{"compound": "tetragonal Y2S", "space_group": "P4/nmm", "method": "r²SCAN", "largest atomic moment [μB]": 0.12, "magnetisation [T]": 0.00, "size of the spin polarisation at Fermi level [%]": 0.00, "lead of parallel spins over the best other order [meV per magnetic atom]": -7}
{"compound": "monoclinic CoP2O7", "space_group": "P21/c", "method": "r2SCAN+U", "remark": "the magnetic order is undecided", "largest atomic moment [μB]": 0.92, "magnetisation [T]": 0.10, "lead of parallel spins over the best other order [meV per magnetic atom]": 0.0}
{"compound": "orthorhombic CrCuO4", "space_group": "Cmcm", "method": "r2SCAN+U", "largest atomic moment [μB]": 0.72, "magnetisation [T]": 0.00, "lead of parallel spins over the best other order [meV per magnetic atom]": -3}
{"compound": "monoclinic Fe3ZnCa4Si8O24", "space_group": "P2", "method": "r²SCAN", "largest atomic moment [μB]": 3.43, "magnetisation [T]": 0.00, "lead of parallel spins over the best other order [meV per magnetic atom]": -1}
{"compound": "cubic ReNiBa2O6", "space_group": "Fm-3m", "observed": "saturation moment per atom 0.1 μB; ReNiBa2O6 (six-layer hexagonal, P3m1): ordered moment 1.6 μB (for Ni, along c, neutron powder diffraction)", "method": "r²SCAN", "remark": "the magnetic order is undecided", "largest atomic moment [μB]": 1.70, "magnetisation [T]": 0.27, "size of the spin polarisation at Fermi level [%]": 100, "lead of parallel spins over the best other order [meV per magnetic atom]": 2}
{"compound": "monoclinic Ir2Sr3O7", "space_group": "P2/c", "observed": "Ir2Sr3O7 (Ccce): ordered moment 0.36 μB (for Ir)", "method": "r²SCAN", "largest atomic moment [μB]": 0.35, "magnetisation [T]": 0.00, "lead of parallel spins over the best other order [meV per magnetic atom]": -3}
{"compound": "triclinic CuCl2", "space_group": "P-1", "observed": "CuCl2 (C2/m): ordered moment 0.5 μB (for Cu, at 2 K, by neutron diffraction, on a powder)", "method": "r2SCAN+rVV10", "largest atomic moment [μB]": 0.51, "magnetisation [T]": 0.00, "lead of parallel spins over the best other order [meV per magnetic atom]": -65}
{"compound": "tetragonal FeCaO2", "space_group": "P-421m", "method": "r2SCAN+U", "largest atomic moment [μB]": 3.35, "magnetisation [T]": 0.00, "lead of parallel spins over the best other order [meV per magnetic atom]": -92}
{"compound": "MoFe2 Laves phase", "space_group": "P63/mmc", "method": "r²SCAN", "largest atomic moment [μB]": 2.72, "magnetisation [T]": 1.60, "size of the spin polarisation at Fermi level [%]": 0.00, "lead of parallel spins over the best other order [meV per magnetic atom]": 23}
{"compound": "CrVO3", "space_group": "R3c", "method": "r2SCAN+U", "remark": "the magnetic order is undecided", "largest atomic moment [μB]": 2.39, "magnetisation [T]": 0.00, "lead of parallel spins over the best other order [meV per magnetic atom]": -29}
{"compound": "FeGe3", "space_group": "P-1", "method": "r²SCAN", "largest atomic moment [μB]": 1.19, "magnetisation [T]": 0.00, "size of the spin polarisation at Fermi level [%]": 0.00, "lead of parallel spins over the best other order [meV per magnetic atom]": -32}
{"compound": "orthorhombic FeBaF4", "space_group": "Cmc21", "observed": "ordered moment 4.2 μB (for Fe)", "method": "HSEsol", "largest atomic moment [μB]": 3.40, "magnetisation [T]": 0.00, "lead of parallel spins over the best other order [meV per magnetic atom]": -24}